{"formula": "In₂GaAs₃", "sg": "I-4m2", "case": "-2.4% biaxial strain in the (001) plane, other dimensions held", "xc": "HSE06 hybrid DFT", "computed band gap [eV]": 0.61}
{"formula": "PtPd₃Ge₄", "sg": "Pm", "xc": "DFT (PBEsol)", "density of states within about 0.2 eV of the Fermi level [states/eV per atom]": 0.290}
{"formula": "AlH₃", "sg": "R-3c", "case": "-2.4% biaxial strain in the (0001) plane", "xc": "DFT (PBEsol)", "computed smallest direct gap [eV]": 2.500, "measured": "unstrained AlH3 (R-3c): optical gap 3.72 eV (powder, UV-vis diffuse reflectance absorption edge)"}
{"formula": "Ag₅SnPbO₆", "sg": "P312", "case": "-2.25% uniaxial strain along [11-20], other dimensions held", "xc": "DFT (PBE)", "density of states within about 0.4 eV of the Fermi level [states/eV per atom]": 0.123, "energy relative to the unstrained cell [meV/atom]": 3.050, "uniaxial stress, positive in tension [GPa]": -2.939}
{"formula": "3C-SiC", "sg": "F-43m", "case": "+1.2% uniaxial strain along [001]", "xc": "PBE0", "computed band gap [eV]": 2.98, "measured": "unstrained SiC (β, sphalerite, F-43m): band gap 2.3 eV (298 K)"}
{"formula": "CdNiS₂", "sg": "Fd-3m", "xc": "rVV10", "computed band gap [eV]": 0.00}
{"formula": "Pt2SSe3", "sg": "Cm", "case": "-0.8% biaxial strain in the (100) plane", "xc": "optB88-vdW", "remark": "doubtful", "density of states within about 0.2 eV of the Fermi level [states/eV per atom]": 0.192}
{"formula": "Sn₄ZnSe₅", "sg": "I4/mmm", "case": "at 1.5 GPa", "xc": "DFT (PBEsol)", "remark": "doubtful", "density of states within about 0.2 eV of the Fermi level [states/eV per atom]": 0.102}
{"formula": "BiNbBr₈", "sg": "C2/m", "case": "+1.5% biaxial strain in the (001) plane, other dimensions held", "xc": "HSE06@PBE", "computed smallest direct gap [eV]": 1.430}
{"formula": "YGaAl₄N₆", "sg": "Cm", "case": "+1% biaxial strain in the (001) plane", "xc": "PET-OMat-S (machine-learned potential)", "energy relative to the unstrained cell [meV/atom]": 2.305, "mean in-plane stress, positive in tension [GPa]": 3.127}
{"formula": "cubic perovskite SrTiO₃", "xc": "WC", "remark": "doubtful: it includes the strain energy of another functional's geometry", "energy relative to the R3m structure [meV/atom]": -2.53}
{"formula": "HfVTi2O8", "sg": "Cmmm", "case": "on the lattice of HfNbTi2O8", "xc": "DFT (PBEsol)", "remark": "doubtful", "density of states within about 0.4 eV of the Fermi level [states/eV per atom]": 0.280, "spin polarisation near the Fermi level [%]": 93.84}
{"formula": "t-ZrO₂", "xc": "GW (G₀W₀@PBE)", "computed smallest direct gap [eV]": 5.687, "measured": "ZrO2 (tetragonal, P42/nmc): smallest direct gap 5.87 eV (film, nanostructure, 5 nm layers in Al2O3 nanolaminate, Al2O3 absorption subtracted, optical transmission and reflection)"}
{"formula": "CoCu", "sg": "P-6m2", "case": "-2.4% biaxial strain in the (11-20) plane", "xc": "PW91", "density of states within about 0.2 eV of the Fermi level [states/eV per atom]": 1.023, "mean Fermi velocity [10⁵ m/s]": 3.127, "spin polarisation near the Fermi level [%]": -66.62, "largest spin moment on one atom [μB]": 1.617}
{"formula": "A-type Y₂O₃", "sg": "P-3m1", "xc": "HSE06 hybrid DFT", "computed smallest direct gap [eV]": 6.196, "measured": "Y2O3 (Ia-3): band gap 5.6 eV (approximate value)"}
{"formula": "TaOsAgZn", "sg": "P4mm", "case": "at 8 GPa", "xc": "revPBE", "density of states within about 0.2 eV of the Fermi level [states/eV per atom]": 0.500, "mean Fermi velocity [10⁵ m/s]": 4.013}
{"formula": "InScSe₃", "sg": "R-3c", "xc": "SevenNet-l3i5 (machine-learned potential)", "formation energy [eV/atom]": -1.00}
{"formula": "Zr₂Ti₄NbN₇", "sg": "R-3m", "case": "+1.5% biaxial strain in the (0001) plane", "xc": "r2SCAN+rVV10", "density of states within about 0.4 eV of the Fermi level [states/eV per atom]": 0.392, "energy relative to the unstrained cell [meV/atom]": 6.829, "mean in-plane stress, positive in tension [GPa]": 7.070}
{"formula": "HfFe₆Ge₆", "sg": "P6/mmm", "case": "spins ferromagnetic", "xc": "DFT (PBEsol)", "lattice constant a [Å]": 4.965, "lattice constant c [Å]": 7.951, "density [g/cm³]": 9.287, "mean distance to the nearest neighbour [Å]": 2.479, "measured": "HfFe6Ge6 (P6/mmm): a = 5.045, c = 8.032 Å (X-ray diffraction)"}
{"formula": "PbCd4Se5", "sg": "C2/m", "xc": "DFT-LDA", "remark": "doubtful: the gap is so narrow that the bands may be crossed or inverted", "computed band gap [eV]": 0.10}
{"formula": "MoSeS", "sg": "C2/m", "xc": "GFN1-xTB (tight binding)", "remark": "doubtful: it relaxed to a cell whose proportions differ from the given one's by over 8%", "computed band gap [eV]": 1.08, "measured": "MoSeS (P3m1): optical gap 1.68 eV (film, 1 layer, photoluminescence)"}
{"formula": "MgTaOs₂C₄", "sg": "P4mm", "xc": "DFT (PBE)", "computed band gap [eV]": 0.00}
{"formula": "Pd₃CoB₄", "sg": "Pm", "xc": "DFT (PBEsol)", "density [g/cm³]": 9.090, "mean distance to the nearest neighbour [Å]": 1.988, "lattice constant a [Å]": 4.198, "lattice constant b [Å]": 3.088, "lattice constant c [Å]": 5.960, "β of the conventional cell [°]": 94.96}
{"formula": "ordered CdSe₀.₂₅Te₀.₇₅", "sg": "Pm", "xc": "r2SCAN meta-GGA", "remark": "without LO-TO splitting", "highest zone-center phonon frequency [cm-1]": 171}
{"formula": "YNb", "sg": "Pm-3m", "xc": "DFT (PBE)", "formation energy [eV/atom]": 0.59}
{"formula": "Fe", "sg": "Im-3m", "case": "+1.6% biaxial strain in the (001) plane, other dimensions held", "xc": "r2SCAN meta-GGA", "density of states within about 0.2 eV of the Fermi level [states/eV per atom]": 0.737, "mean Fermi velocity [10⁵ m/s]": 4.311, "spin polarisation near the Fermi level [%]": -49.56, "largest spin moment on one atom [μB]": 2.569, "measured": "unstrained Fe (Im-3m): ordered moment 2.18 μB (for Fe, net of 3d and 4s parts, neutron diffraction)"}
{"formula": "CsKPtCl3Br3", "sg": "R3m", "xc": "HSE06@PBE", "computed smallest direct gap [eV]": 2.782}
{"formula": "InGaO₃", "sg": "R3c", "case": "-1% biaxial strain in the (10-10) plane", "xc": "DFT (PBEsol)", "energy relative to the unstrained cell [meV/atom]": 2.106, "mean in-plane stress, positive in tension [GPa]": -2.785}
{"formula": "PtPdGa₂", "sg": "P4/mmm", "case": "on the lattice of PtNiGa2", "xc": "DFT (PBE)", "lowest optical phonon at the zone centre (negative if imaginary) [cm⁻¹]": 61.48}
{"formula": "YPdBi", "sg": "F-43m", "case": "on the lattice of YNiBi", "xc": "r2SCAN meta-GGA", "bulk modulus [GPa]": 139}
{"formula": "La2YLuO6", "sg": "P3m1", "case": "-1% biaxial strain in the (0001) plane", "xc": "DFT (PBE)", "volume [Å³/atom]": 14.7}
{"formula": "SnGe7", "sg": "Amm2", "case": "+2% uniaxial strain along [100]", "xc": "DFT (PBEsol)", "longest distance from Sn to its first shell of neighbours [Å]": 2.600, "mean transverse strain [%]": -0.463}